Formula  Space group  System  Method  Remark  Result  experimental value
Hf2ZrSnS8  P-1  P-1 order  N12  doubtful: it includes the strain energy of another functional's geometry  energy relative to the C2/m order 2.182 meV/atom  -
ScPd2Ga4  R-3m  -  AM05  -  density of states within about 0.2 eV of the Fermi level 0.350 states/eV per atom  -
MnFeGe  Pmmn  at 2 GPa  DFT (r2SCAN)  -  longest distance from Mn to its first shell of neighbours 3.147 Å; change in volume -1.582 %  -
MnH2  I4/mmm  -  DFT (r2SCAN)  not the ground state  density of states within about 0.4 eV of the Fermi level 0.257 states/eV per atom; largest spin moment on one atom 3.695 μB  -
C3H9BrSn  P21/m  -  HSE06+D3  -  calculated smallest direct gap 5.724 eV  -
Ti4FeRh  P4/mmm  -1.5% uniaxial strain along [110]  DFT-PBEsol  -  density of states within about 0.2 eV of the Fermi level 0.821 states/eV per atom; energy relative to the unstrained cell 1.990 meV/atom; uniaxial stress, positive in tension -2.784 GPa  -
LaInHgS3  Cmcm  -1% uniaxial strain along [100]  DFT (r2SCAN)  -  lattice constant a 4.235 Å; lattice constant b 14.88 Å; lattice constant c 10.75 Å; density 5.395 g/cm³; mean distance to the nearest neighbour 2.589 Å; shortest distance from In to its first shell of neighbours 2.751 Å  -
PdCrTe4  P2/m  -  hybrid DFT (HSE06)  doubtful: it includes the strain energy of another functional's geometry  formation energy -0.4 eV/atom  -
NbZrTi2O8  P422  -  PBEsol+DMFT  -  largest lasting moment of a d shell in the paramagnet 0.908 μB; largest instantaneous moment of a d shell 1.515 μB  -
EuAgGa3  I4mm  -  PET-OMat-S (machine-learned potential)  not the ground state  elastic constant C44 25.25 GPa; Poisson's ratio (Hill average) 0.336; longitudinal speed of sound in a polycrystal 3.302 km/s; transverse speed of sound in a polycrystal 1.643 km/s; elastic Debye temperature 198.1 K  -
chalcopyrite CuInS2  I-42d  at 1.5 GPa  hybrid DFT (HSE06)  -  calculated band gap 1.4 eV  CuInS2 (chalcopyrite, I-42d) at ambient pressure: band gap 1.53 eV (single crystal, 300 K, spectroscopic ellipsometry)
MgTe  R-3m  -  HSE06+D3(BJ)  -  electron effective mass 0.36 m_e  -